Simulation summary

Within mBJ, 2H-SiC is found to have a calculated maximum gap around the Fermi energy of 3.318 eV and a calculated energy gap between occupied and unoccupied states of 3.318 eV. Experimentally, SiC (P63mc) has a band gap of 3.3 eV (2H). Within r²SCAN0, Ag substituting for Pt in Ti2Pt2InBi (space group Fdd2) (1 in 8) (remark: doubtful) is found to have a calculated maximum gap around the Fermi energy of 1.398 eV, a calculated energy gap between occupied and unoccupied states of 1.398 eV, a net magnetic moment of the simulation cell (spin only) of 1 Bohr magnetons and a maximum local spin moment of 0.997 Bohr magnetons. Within HSE06, spinel CdIn2Se4 is found to have a calculated maximum gap around the Fermi energy of 1.077 eV and a calculated energy gap between occupied and unoccupied states of 1.077 eV. In experiments on CdIn2Se4 (α), the band gap is 1.51 eV (300 K, indirect, unpolarized, absorption). Within PBEsol, a neutral Rb vacancy in Rb2UO4 (space group I4/mmm) (35-atom cell) (remark: doubtful: the moment doesn't fit the electron count, so bands are partly filled on this k-mesh) is found to have a calculated maximum gap around the Fermi energy of 1.921 eV and a calculated energy gap between occupied and unoccupied states of 0.000 eV. A Ni dopant on a Sb site (Ni_Sb) in rhombohedral Sb2Te3 (on 1 of 14 sublattice sites) was studied in r²SCAN0 (remark: doubtful), where its calculated maximum gap around the Fermi energy equals 0.582 eV and its calculated energy gap between occupied and unoccupied states equals 0.582 eV. Experiment gives undoped Sb2Te3 (R-3m) a band gap of 0.3 eV (300 K). Pb substituting for Na in CsNa2H3 (space group Immm) (1 in 18) was studied in r²SCAN+rVV10, where its calculated maximum gap around the Fermi energy equals 1.206 eV and its calculated energy gap between occupied and unoccupied states equals 1.042 eV. As substituting for N (site 3 of 4) in InGaN2 (space group Pc) (1 in 16) was studied in HSE06 (remark: doubtful: the cell isn't fully relaxed), where its calculated maximum gap around the Fermi energy equals 1.056 eV and its calculated energy gap between occupied and unoccupied states equals 1.056 eV. As measured, In0.5Ga0.5N (alloy, wurtzite, P63mc) has a band gap of 1.75 eV (film, 295 K, optical absorption). Within LDA, Ge substituting for Se in chalcopyrite AgGaSe2 (space group I-42d) (6.25% Ge) is found to have a calculated maximum gap around the Fermi energy of 0.208 eV and a calculated energy gap between occupied and unoccupied states of 0.208 eV. In the lab, undoped AgGaSe2 (I-42d) shows a band gap of 1.83 eV. Within mBJ, a S dopant on a Te site (S_Te) in Na3TeH (space group #194) (on 1 of 6 sublattice sites) is found to have a calculated maximum gap around the Fermi energy of 4.360 eV and a calculated energy gap between occupied and unoccupied states of 4.360 eV. Within DD-r²SCANH, SrCuBiSe3 (space group #2) is found to have a calculated maximum gap around the Fermi energy of 1.488 eV and a calculated energy gap between occupied and unoccupied states of 1.488 eV. Within r2SCAN, Ca3ZnO4 (space group Pmn21) is found to have a calculated maximum gap around the Fermi energy of 2.927 eV and a calculated energy gap between occupied and unoccupied states of 2.927 eV. A S dopant on an O site (S_O) (site 1 of 4) in Zn2SiO4-V (on 1 of 16 sublattice sites) was studied in HSE06, where its calculated maximum gap around the Fermi energy equals 3.478 eV and its calculated energy gap between occupied and unoccupied states equals 3.478 eV. Experiment gives undoped Zn2SiO4 (willemite, R-3) a band gap of 5.4 eV. Within DD-r²SCANH, K2SrSnBr6 (space group #146) is found to have a calculated maximum gap around the Fermi energy of 5.641 eV and a calculated energy gap between occupied and unoccupied states of 5.641 eV. Ag substituting for Cu in Cu2CdSiSe2Te2 (space group Fmm2) (25% Ag) was studied in r2SCAN, where its calculated maximum gap around the Fermi energy equals 0.522 eV and its calculated energy gap between occupied and unoccupied states equals 0.522 eV. Within AM05, neutral antisite Sc on the Ga sublattice (Sc_Ga) (site 2 of 2) in ordered Sc0.375Ga0.375Al0.25N (space group #81) (periodic cell with 32 atoms) is found to have a calculated maximum gap around the Fermi energy of 2.950 eV and a calculated energy gap between occupied and unoccupied states of 2.950 eV. Within HSE06, a Sn dopant on a Pb site (Sn_Pb) (site 2 of 2) in ordered Cs1.5Rb0.5CdPb (space group #6) (on 1 of 8 sublattice sites) is found to have a calculated maximum gap around the Fermi energy of 0.541 eV and a calculated energy gap between occupied and unoccupied states of 0.541 eV. A Se dopant on an O site (Se_O) (site 1 of 4) in GaNbO4 (space group #12) (on 1 of 24 sublattice sites) was studied in PBEsol, where its calculated maximum gap around the Fermi energy equals 1.960 eV and its calculated energy gap between occupied and unoccupied states equals 1.960 eV. Within PBEsol, a Sn dopant on a Ge site (Sn_Ge) in ZnGePAs (space group #24) (on 1 of 8 sublattice sites) is found to have a calculated maximum gap around the Fermi energy of 0.678 eV and a calculated energy gap between occupied and unoccupied states of 0.678 eV. Ga2Al2N3P (space group #35) was studied in PBE0, where its calculated maximum gap around the Fermi energy equals 1.501 eV and its calculated energy gap between occupied and unoccupied states equals 1.501 eV. Ag3Ga2AlSe6 (space group #82) was studied in PBE0, where its calculated maximum gap around the Fermi energy equals 2.236 eV and its calculated energy gap between occupied and unoccupied states equals 2.236 eV. Within r2SCAN, a Zr dopant on a Sc site (Zr_Sc) in LiSc2RuO6 (space group #14) (on 1 of 8 sublattice sites) (remark: not the ground state) is found to have a calculated maximum gap around the Fermi energy of 0.546 eV and a calculated energy gap between occupied and unoccupied states of 0.000 eV. Ba substituting for Ra in RaZnPF (space group P4/nmm) (25% Ba) was studied in HISS+SOC, where its calculated maximum gap around the Fermi energy equals 1.345 eV and its calculated energy gap between occupied and unoccupied states equals 1.345 eV. Within r2SCAN, SrGe2O5 (space group #15) is found to have a calculated maximum gap around the Fermi energy of 3.214 eV and a calculated energy gap between occupied and unoccupied states of 3.214 eV. Se substituting for S (site 3 of 3) in Ag2SiS3 (space group P21/c) (1 in 12) was studied in PBEsol, where its calculated maximum gap around the Fermi energy equals 1.235 eV and its calculated energy gap between occupied and unoccupied states equals 1.235 eV.